Calculated properties

- FeCo8 in I4/mmm, -2% uniaxial strain along [100]: PET-OMat-S (machine-learned potential) mean atomic volume 11 A^3/atom
- ilmenite-type nickel titanium oxide, pressure: 4 GPa: HSE06 hybrid DFT mean atomic volume 10 A^3/atom; vs lab value: NiTiO3 (R-3) at ambient pressure: volume 10.11 Å³/atom (diffraction)
- rhombohedral AlBZr2 in R-3m: PBEsol+SOC mean atomic volume 18 A^3/atom
- triclinic C17H22B10 in P-1, pressure: 0.5 GPa: r2SCAN+D3(BJ) (remark: doubtful: the cell isn't fully relaxed) mean atomic volume 9 A^3/atom; vs lab value: C17H22B10 (P-1) at ambient pressure: volume 9.63 Å³/atom (293 K, diffraction)
- tetragonal CuRuZn2 in P4/mmm: r2SCAN meta-GGA mean atomic volume 13 A^3/atom
- hexagonal AgCa2LiP2 in P-6m2: AM05 mean atomic volume 20 A^3/atom
- Pt2Cu3Ga2 in R3m: PET-OMat-S (machine-learned potential) mean atomic volume 14 A^3/atom
- hexagonal PdSnU in P63/mmc: r2SCAN meta-GGA mean atomic volume 21 A^3/atom
- orthorhombic GeIr2Si3Ti4 in Imma: DFT (PBEsol) mean atomic volume 15 A^3/atom
- Ba3Al2Se6 in I4/mmm: r2SCAN meta-GGA mean atomic volume 29 A^3/atom
- InScN2 in P-3m1: DFT-LDA mean atomic volume 14 A^3/atom
- triclinic AsGa3In3NP4 in P1, (010)-plane biaxial strain: +1.5%: r2SCAN+D4 mean atomic volume 22 A^3/atom
- PtNi3Al4 in Im-3m: DFT (PBEsol) mean atomic volume 12 A^3/atom
- triclinic C9H8BrNO2 in P-1, pressure: 6 GPa: HSE06+D3 mean atomic volume 8 A^3/atom; vs lab value: C9H8BrNO2 (P-1) at ambient pressure: volume 11.08 Å³/atom (296 K, diffraction)
- trigonal Ge2Ni2Pd5Si2 in P3m1: DFT-LDA mean atomic volume 14 A^3/atom
- orthorhombic As2B2NSb in Imm2, pressure: 3 GPa: r2SCAN+D3(BJ) mean atomic volume 15 A^3/atom
- tetragonal Hf2LaNaO6 in P4/mmm: r2SCAN meta-GGA mean atomic volume 14 A^3/atom
- CS2 in P42/mnm, at 1.5 GPa: r2SCAN+D3(BJ) mean atomic volume 23 A^3/atom
- simple cubic barium bismuth oxide, pressure: 8 GPa: PET-OMat-S (machine-learned potential) mean atomic volume 16 A^3/atom; vs lab value: BaBiO3 (C2/m) at ambient pressure: volume 16.51 Å³/atom (diffraction)
- tetragonal CoGeMo2Ni3Si5 in P4mm: DFT (PBEsol) mean atomic volume 12 A^3/atom
- tetragonal GeTaY in P4/nmm: DFT (PBEsol) mean atomic volume 21 A^3/atom
- triclinic C8H20Cu2I2N4S4 in P-1, (010)-plane biaxial strain: +0.75%: rVV10 (remark: doubtful: the cell isn't fully relaxed) mean atomic volume 12 A^3/atom; vs lab value: unstrained C8H20Cu2I2N4S4 (P-1): volume 12.75 Å³/atom (296 K, diffraction)
- monoclinic AuNi3SbSn2 in Cm: DFT (PBEsol) mean atomic volume 17 A^3/atom
- B7N3P3As in Imm2: PET-OMat-S (machine-learned potential) mean atomic volume 9 A^3/atom